Simulation summary

According to B1WC, a neutral cadmium-on-zinc antisite defect (site 1 of 2) in Cd2ZnS2Se [No. 8] (supercell size: 24 atoms) has a calculated widest gap near the Fermi level of 1.776 eV and a calculated gap between filled and empty levels of 1.776 eV.
At the r2SCAN+D3(BJ)-ATM level, a neutral missing indium atom (site 5 of 6) in In6GaAlP8 [No. 160] (supercell size: 48 atoms) (remark: doubtful) shows a calculated widest gap near the Fermi level of 0.451 eV.
When undoped Bi2OS2 (tetragonal layered, CeOBiS2 type, P4/nmm) is measured, the band gap is 0.99 eV (powder, diffuse reflectance). At the HSE level, a neutral missing sulfur atom (3-fold site) in Bi2OS2 [No. 36] (supercell size: 30 atoms) shows a calculated widest gap near the Fermi level of 1.402 eV and a calculated gap between filled and empty levels of 1.402 eV.
In experiments on undoped As2Se3 (amorphous), the optical gap is 1.76 eV (298 K, Tauc gap). At the HSE level, arsenic-site titanium (6-fold site) in As2Se3 [No. 12] (8.33% Ti-doped) shows a calculated widest gap near the Fermi level of 0.818 eV.
Experimentally, CuInSe2 (I-42d) has a band gap of 1.04 eV (chalcopyrite, 300 K). According to HISS, chalcopyrite CuInSe2 [I-42d] has a calculated widest gap near the Fermi level of 1.183 eV and a calculated gap between filled and empty levels of 1.183 eV.
According to r²SCAN, magnesium-site copper in Mg2GaPN4 [No. 31] (25% Cu-doped) has a calculated widest gap near the Fermi level of 2.048 eV and a calculated gap between filled and empty levels of 0.000 eV.
According to HSE, neutral interstitial francium in Fr2NaInBr6 [No. 225] (supercell size: 30 atoms) has a calculated widest gap near the Fermi level of 2.568 eV and a calculated gap between filled and empty levels of 0.000 eV.
At the HSE level, a neutral missing barium atom in BaMgS2O8 [No. 148] (supercell size: 48 atoms) shows a calculated widest gap near the Fermi level of 7.565 eV, a calculated gap between filled and empty levels of 0.054 eV, a net spin moment of the cell of 2 μB and a largest spin moment on one atom of 0.124 μB.
In the lab, ZnS (F-43m) shows a band gap of 3.54 eV (β, 300 K). According to HSE, zinc-blende ZnS [F-43m] has a calculated widest gap near the Fermi level of 3.386 eV and a calculated gap between filled and empty levels of 3.386 eV.
According to HISS, lead-site germanium (site 2 of 2) in AcFePb2O6 [No. 146] (1 in every 6 substituted) has a calculated widest gap near the Fermi level of 2.056 eV, a calculated gap between filled and empty levels of 2.056 eV, a net spin moment of the cell of 15 μB and a largest spin moment on one atom of 4.276 μB.
According to HISS, FrCoF3 [P63/mmc] has a calculated widest gap near the Fermi level of 5.316 eV, a calculated gap between filled and empty levels of 5.316 eV and a largest spin moment on one atom of 2.733 μB.
According to LAK, In3Ga2P5 [No. 8] has a calculated widest gap near the Fermi level of 1.909 eV and a calculated gap between filled and empty levels of 1.909 eV.
Experiment gives undoped In2Ge2O7 (C2/m) a band gap of 4.43 eV. At the HSE level, germanium-site phosphorus in In2Ge2O7 [No. 227] (1 in every 8 substituted) shows a calculated widest gap near the Fermi level of 2.755 eV and a calculated gap between filled and empty levels of 0.000 eV.
At the r2SCAN+rVV10 level, P substituting for O (site 3 of 6) in Bi2S3O12 [C2/c] (1 in 24) shows a calculated widest gap near the Fermi level of 1.949 eV and a calculated gap between filled and empty levels of 1.949 eV.
Experimentally, CdSiAs2 (I-42d) has a band gap of 1.55 eV (chalcopyrite, at Γ). At the r2SCANh level, chalcopyrite CdSiAs2 shows a calculated widest gap near the Fermi level of 1.559 eV and a calculated gap between filled and empty levels of 1.559 eV.
According to RS-DDH, SrCuInS3 [No. 63] has a calculated widest gap near the Fermi level of 1.599 eV and a calculated gap between filled and empty levels of 1.599 eV.
According to HSE, manganese-site rhenium in Sc2Mn2O7 [No. 227] (1 in every 8 substituted) has a calculated widest gap near the Fermi level of 1.064 eV, a calculated gap between filled and empty levels of 1.064 eV, a net spin moment of the cell of 24 μB and a largest spin moment on one atom of 2.842 μB.
At the HSE level, Bi substituting for As in BaHfAs2O8 [P-3] (25% Bi) shows a calculated widest gap near the Fermi level of 3.689 eV and a calculated gap between filled and empty levels of 3.689 eV.
At the HSE level, a neutral Cd-on-Al antisite in CuCdAlS3 [Cm] (36-atom cell) shows a calculated widest gap near the Fermi level of 1.979 eV and a calculated gap between filled and empty levels of 0.000 eV.
According to r2SCANh, BaIn2Ir4Sn4 [No. 121] has a calculated widest gap near the Fermi level of 0.609 eV and a calculated gap between filled and empty levels of 0.609 eV.
According to HSE, sulfur-site selenium (site 2 of 3) in Pb2STe [No. 1] (1 in every 6 substituted) has a calculated widest gap near the Fermi level of 0.922 eV and a calculated gap between filled and empty levels of 0.922 eV.
According to revPBE0, tetragonal SrMoO4 has a calculated widest gap near the Fermi level of 5.997 eV and a calculated gap between filled and empty levels of 5.997 eV.
According to HSE, a neutral missing iodine atom in Ac3O4I [No. 123] (supercell size: 32 atoms) (remark: doubtful) has a calculated widest gap near the Fermi level of 2.302 eV, a net spin moment of the cell of 0.500 μB and a largest spin moment on one atom of 0.010 μB.
According to LC-ωPBE, oxygen-site phosphorus (3-fold site) in fergusonite LuTaO4 [No. 15] (1 in every 16 substituted) has a calculated widest gap near the Fermi level of 6.906 eV, a calculated gap between filled and empty levels of 6.906 eV, a net spin moment of the cell of 1 μB and a largest spin moment on one atom of 0.483 μB.
At the HSE level, Ag substituting for Cu in Mg2CuInS4 [I-42m] (1 in 4) shows a calculated widest gap near the Fermi level of 2.479 eV and a calculated gap between filled and empty levels of 2.479 eV.
In experiments on AlP (F-43m), the band gap is 2.49 eV (zincblende, 0 K, indirect). At the HSE level, zinc blende AlP [No. 216] shows a calculated widest gap near the Fermi level of 2.305 eV and a calculated gap between filled and empty levels of 2.305 eV.
According to HSE, cadmium-site indium (site 3 of 6) in Cd3SSe2 [No. 156] (1 in every 18 substituted) has a calculated widest gap near the Fermi level of 1.046 eV and a calculated gap between filled and empty levels of 0.000 eV.
When undoped CuWO4 (P-1) is measured, the band gap is 2.25 eV. At the HSE level, Re substituting for Cu in triclinic CuWO4 [P-1] (1 in 4) (remark: not the ground state; doubtful) shows a calculated widest gap near the Fermi level of 0.960 eV.
As measured, undoped MgTe (F-43m) has a band gap of 3.6 eV. According to PBEsol0, Hf substituting for Mg in MgTe [F-43m] (1 in 16) has a calculated widest gap near the Fermi level of 2.460 eV, a calculated gap between filled and empty levels of 1.456 eV, a net spin moment of the cell of 2 μB and a largest spin moment on one atom of 1.089 μB.
As measured, undoped PbHfO3 (perovskite, Pbam) has a band gap of 3.4 eV (optical measurement). According to HSE, a neutral missing oxygen atom (2-fold site) in PbHfO3 [No. 46] (supercell size: 30 atoms) has a calculated widest gap near the Fermi level of 2.709 eV and a calculated gap between filled and empty levels of 0.000 eV.
At the evGW0@r2SCAN level, a neutral silicon-on-germanium antisite defect in GeSi11 [No. 146] (supercell size: 48 atoms) shows a calculated widest gap near the Fermi level of 0.954 eV and a calculated gap between filled and empty levels of 0.954 eV.
At the HISS level, a neutral P-on-S antisite in a sheet of Ag2CdP2S6 (33-atom cell) shows a calculated widest gap near the Fermi level of 1.601 eV, a calculated gap between filled and empty levels of 1.569 eV, a net spin moment of the cell of 1 μB and a largest spin moment on one atom of 0.383 μB.